Computed values

Zr2AuZn [P4/mmm, #123] by r²SCAN → lowest ω_opt(Γ) (< 0 if imaginary) 84.09 1/cm
Sr4Ta2O9 [P63/m, #176], lattice fixed to that of Ca4Ta2O9 by HSE → calculated minimum direct band gap 6.274 eV
KBaSb [F-43m] by GGA-PBEsol → static k value 9.8
titanite-type CaGe2O5 [C2/c], -2% uniaxial strain along [010] by PET-OMat-S (machine-learned potential) → energy relative to the unstrained structure 3.461 meV per atom, stress along the uniaxial loading direction (positive for tension) -4.634 GPa
Ba2CdTeO6 [R-3, #148], +3.6% equibiaxial strain in (0001) by r²SCAN → lattice parameter a 6.139 angstrom, cell length c 14.09 angstrom, calculated density 6.613 g/cc, mean distance to the closest neighbouring atom 2.169 angstrom, shortest Ba–neighbor distance in the first coordination shell 2.852 angstrom, distance from barium to the furthest atom in its first coordination sphere 3.300 angstrom
HfCoNiSi3 [R3m, #160], at 6 gigapascals by GGA-PBEsol → lowest ω_opt(Γ) (< 0 if imaginary) 117.7 1/cm
trigonal barium silicide [P-3m1, #164] by r²SCAN → bulk modulus B0 55 GPa [measured: BaSi2 (Pnma): bulk modulus = 27.94 GPa (powder, high-pressure X-ray diffraction)]
HfTiS2Se2 [C2/m, #12] by TM (remark: doubtful: it includes the strain energy of another functional's geometry) → heat of formation -1.41 eV/atom